Computed values

Sr2CuO3 (space group Immm) by PBEsol → length of lattice vector a 3.495 Å, unit-cell parameter b 3.916 Å, lattice parameter c 12.51 Å, density ρ 5.561 g/cm^3, mean nearest-neighbor separation 2.122 Å, min. Sr–1NN distance 2.486 Å [experiment: a = 12.72, b = 3.904, c = 3.496 Å (orthorhombic chain cuprate, powder X-ray diffraction, on the paper's own axes)]
HfSnTi₂O₈ (space group No. 3) by r²SCAN → average electron effective mass 1.36 m₀
Ba₂ZrTiO₆ (space group No. 225), -1.5% uniaxial strain along [111] by r²SCAN → ΔE vs. the undeformed cell 2.822 meV per atom, longitudinal stress in uniaxial tension (+) or compression (−) -4.117 GPa
MoTi₇N₈ (space group No. 10) by PET-OMAD-S (machine-learned potential) → minimum optical phonon frequency ω_min at the Γ point (imaginary modes negative) -174.0 cm-1